Crystal & Symmetry & System & Functional & Remark & Result & lab value \\
\hline
Bi2 Nb1 O8 Ta1 & No. 6 & - & TPSS & doubtful: it includes the strain energy of another functional's geometry & enthalpy of mixing ΔH_mix from the Pmn21 end members BiTaO4 and BiNbO4 -0.361 meV/atom & - \\
InCu3O2 & P2 & - & GGA-PBE & without LO-TO splitting & top zone-centre optical mode 629 cm⁻¹ & - \\
C1 Ge1 Si4 & No. 44 & (010) slab, 7.3 Å thick film & DFT-LDA & - & average nearest-neighbor distance 2.126 Å; vertical distance between the film's topmost and bottommost nuclei 6.230 Å; minimum nearest-neighbour distance 1.902 Å & - \\
LiGaS2 (lithium gallium disulfide) & No. 164 & (10-10) slab, 9.2 Å thick film & GGA-PBEsol & - & average nearest-neighbor distance 2.448 Å; vertical distance between the film's topmost and bottommost nuclei 8.265 Å; minimum nearest-neighbour distance 2.351 Å & - \\
cadmium gallium oxide spinel & - & - & SevenNet-l3i5 (machine-learned potential) & - & E_form -1.64 eV atom⁻¹ & formation enthalpy -1356 kJ/mol (298 K, Kubaschewski's thermochemical tables) \\
Mo2 S6 W1 & No. 8 & - & PET-OMat-S (machine-learned potential) & doubtful: it includes the strain energy of another functional's geometry & E_form -0.84 eV atom⁻¹ & - \\
Al1 Cu1 & No. 12 & (100) slab, 17.3 Å thick film & DFT-LDA & - & N(E) within ~0.2 eV of EF 0.320 states/eV per atom & - \\
In4Ga2Se5S & Cm & sheet, 2 layers & PBE+D3(BJ) & - & average nearest-neighbor distance 2.530 Å; thickness excluding van der Waals radii 13.53 Å; average spacing between adjacent layers 8.174 Å & - \\